First-principles data

DFT (r2SCAN) predicts that LaHo2Si4 (Immm) has a V/N of 21.3 Å^3/atom.
r2SCAN+U predicts that BaCr2O4 (Pmmn) has a V/N of 13.5 Å^3/atom. Experimentally, it has a volume of 13.37 Å³/atom (diffraction).
DFT (r2SCAN) predicts that Y2NiIr3 (R-3m) has a V/N of 17.1 Å^3/atom.
DFT (r2SCAN) predicts that Hf6N (P-31c) has a V/N of 19.6 Å^3/atom.
r2SCAN+rVV10 predicts that In2GeSe (P21/m) has a V/N of 27.3 Å^3/atom.
r2SCAN+rVV10 gives Mn3FeS6 (P1) a V/N of 19.4 Å^3/atom.
r2SCAN+rVV10 gives cubic perovskite BaNbO3 a V/N of 13.7 Å^3/atom. In the lab, BaNbO3 (Pm-3m) shows a volume of 13.18 Å³/atom (diffraction).
r2SCANh gives TiNbSbO6 (P-1) a V/N of 12.2 Å^3/atom.
r2SCAN+rVV10 predicts that copper(II) tetracyanoborate (CuB2C8N8) (C2/m) has a V/N of 14.7 Å^3/atom.
r2SCAN+rVV10 predicts that Ba2NdAlO5 (P21) has a V/N of 16.5 Å^3/atom.
DFT (r2SCAN) gives Ca3Ir4Si4 (I-43m) a V/N of 18.6 Å^3/atom. When it is measured, the volume is 18.55 Å³/atom (diffraction).
r2SCAN+rVV10 predicts that Cd8Zn3TcTe12 (P1) has a V/N of 32.7 Å^3/atom.